ordered AgGa0.5Al0.5O2 in No. 187 was studied in GGA-PBEsol, where its computed E_gap equals 0.98 eV.

GaNaH4 in No. 216 was studied in r²SCAN (remark: without LO-TO splitting), where its maximum zone-center phonon frequency (no LO-TO splitting) equals 1929 1/cm.

NbYO4 in No. 36 was studied in TM, where its computed lowest direct bandgap equals 3.271 eV. As measured, NbYO4 (C2/c) has a band gap of 4.4 eV (transmittance).

Within PBEsol+SOC, Al2CuMo in No. 123 is found to have an electronic density of states near the Fermi level (within about 0.2 eV) of 0.618 states/eV per atom, a highest spin magnetic moment among all atomic sites of 0.232 Bohr magnetons and a largest orbital moment magnitude on any atom of 0.008 Bohr magnetons.

HfNb3AuIn in P1 was studied in r²SCAN, where its lowest ω_opt(Γ) (< 0 if imaginary) equals 61.56 1/cm.

Within r²SCAN-L, Sc2RhZn in P4/mmm is found to have an electronic density of states near the Fermi level (within about 0.2 eV) of 0.597 states/eV per atom.

TiFe in No. 166 was studied in rSCAN, where its electronic density of states near the Fermi level (within about 0.4 eV) equals 0.309 states/eV per atom.

Hf2Nb2CN in Cmmm (on the lattice of Hf2Zr2CN) was studied in HSE, where its electronic density of states near the Fermi level (within about 0.2 eV) equals 0.423 states/eV per atom.

Within HSE, BaNb2O6 in C2/m is found to have an average distance from the Ba site to its 6 nearest neighbors of 2.661 angstrom.

Within LDA, HfTiS4 in Imma is found to have an isotropic shear modulus μ (Hill approximation) of 33.12 GPa, a VRH-averaged elastic modulus E of 82.48 GPa, a VRH Poisson's ratio of 0.245, a longitudinal acoustic velocity (polycrystalline average) of 4.429 km s⁻¹, a transverse wave speed c_T in a polycrystalline solid of 2.574 km s⁻¹ and a θ_D^el of 315.2 K.

MgLiNaS2 in No. 156 was studied in HSE, where its computed E_gap equals 3.99 eV.

Zn2STe in P3m1 was studied in GGA-PBEsol, where its C33 equals 122.5 GPa, its C44 equals 21.65 GPa, its VRH Poisson's ratio equals 0.305, its longitudinal acoustic velocity (polycrystalline average) equals 4.321 km s⁻¹, its transverse wave speed c_T in a polycrystalline solid equals 2.287 km s⁻¹ and its θ_D^el equals 265.9 K.